{"compound": "vanadyl molybdate", "space_group": "P4/n, no. 85", "method": "BLYP", "ΔH_f [eV/atom]": -2.33}
{"compound": "CaNb2O6", "space_group": "Pbcn", "system": "on the r2SCAN structure", "method": "PBEsol with its own U and V", "computed VBM–CBM gap [eV]": 4.72}
{"compound": "mercury chromium sulfide", "space_group": "Fd-3m, no. 227", "method": "DFT (r2SCAN)", "V/N [Å³ per atom]": 19.6}
{"compound": "iron(II) sulfate", "space_group": "Pnma, no. 62", "method": "r2SCAN+rVV10", "remark": "in its own antiferromagnetic order", "magnetization M [μB/atom]": 0.00}
{"compound": "BGSe", "space_group": "Pc, no. 7", "experimental value": "band gap 2.64 eV", "method": "HSEsol", "computed VBM–CBM gap [eV]": 2.57}
{"compound": "alpha-nickel(II) sulfide", "space_group": "P63/mmc, no. 194", "experimental value": "volume 13.71 Å³/atom (300 K, diffraction)", "method": "rev-vdW-DF2", "V/N [Å³ per atom]": 13.2}
{"compound": "rock-salt lithium bromide", "space_group": "Fm-3m, no. 225", "experimental value": "band gap 7.6 eV (NaCl structure)", "method": "r2SCANh", "computed VBM–CBM gap [eV]": 6.49}
{"compound": "spinel zinc thiochromite", "space_group": "Fd-3m, no. 227", "experimental value": "volume 17.78 Å³/atom (diffraction)", "method": "r2SCANh", "V/N [Å³ per atom]": 17.9}
{"compound": "Ba2V2Te2O11", "space_group": "P21/m, no. 11", "method": "rVV10", "cell length a [Å]": 7.528, "b lattice parameter [Å]": 7.733, "cell parameter along the c axis [Å]": 9.641, "β [degrees]": 93.59}
{"compound": "barium nickel fluoride", "space_group": "Cmc21, no. 36", "method": "PBE+D3", "computed direct gap E_g^dir [eV]": 1.63}
{"compound": "L21-Ni2TiAl", "method": "revPBE+D3", "ΔH_f [eV/atom]": -0.66}
{"compound": "Ni3S2", "space_group": "R32", "experimental value": "a = 5.746, c = 7.134 Å (heazelwoodite, rhombohedral)", "method": "vdW-DF3-opt2", "cell length a [Å]": 5.694, "cell parameter along the c axis [Å]": 7.054}
{"compound": "orthorhombic germanium monosulfide", "experimental value": "a = 10.47, b = 3.64, c = 4.3 Å (295 K, on the paper's own axes)", "method": "r2SCAN0", "cell length a [Å]": 10.929, "b lattice parameter [Å]": 3.552, "cell parameter along the c axis [Å]": 4.572}
{"compound": "β-sodium ferrite", "experimental value": "ordered moment 4.2 μB (β, for Fe, 290 K)", "method": "DFT-PBEsol", "local spin moment on Fe [μB]": 3.14}
{"compound": "CsSbSe2", "space_group": "P21/c, no. 14", "method": "DFT-PBEsol", "cell length a [Å]": 7.579, "b lattice parameter [Å]": 10.077, "cell parameter along the c axis [Å]": 7.428, "β [degrees]": 102.35}
{"compound": "spessartine (Mn3Al2Si3O12)", "experimental value": "a = 11.62 Å (291.9 K, X-ray powder diffraction at 18.7 °C)", "method": "r2SCAN+D4", "cell length a [Å]": 11.580}
{"compound": "zinc-blende copper iodide", "experimental value": "volume 29.08 Å³/atom (diffraction)", "method": "r2SCAN+D3", "V/N [Å³ per atom]": 26.7}
{"compound": "copper oxysulfate", "space_group": "C2/m, no. 12", "experimental value": "ordered moment 0.86 μB (monoclinic dolerophanite, for Cu, 1.5 K, neutron powder diffraction)", "method": "rVV10", "local spin moment on Cu [μB]": 0.52}
{"compound": "rubidium iron molybdate", "space_group": "P-3m1, no. 164", "method": "PBE+D3", "remark": "D3 may have made this false", "ΔH_f [eV/atom]": -1.88}
{"compound": "yellow indium(I) chloride", "system": "based on the r²SCAN-rVV10 crystal structure", "method": "PBE0", "computed direct gap E_g^dir [eV]": 3.25}
{"compound": "ruthenium germanide (Ru2Ge3)", "space_group": "P-4c2, no. 116", "experimental value": "volume 14.76 Å³/atom (diffraction)", "method": "r2SCAN+D4", "V/N [Å³ per atom]": 15.1}
{"compound": "barium mercury selenide (BaHgSe2)", "space_group": "Pmc21, no. 26", "experimental value": "a = 4.358, b = 14.881, c = 7.59 Å (153 K, diffraction, on the paper's own axes)", "method": "revTPSS", "cell length a [Å]": 4.414, "b lattice parameter [Å]": 14.893, "cell parameter along the c axis [Å]": 7.634}
{"compound": "La4FeSb2S10", "space_group": "Pbcm, no. 57", "method": "revPBE", "magnetization M [μB/atom]": 0.24}
{"compound": "CuAl2-type iron digermanide", "method": "revPBE+D3", "V/N [Å³ per atom]": 13.7}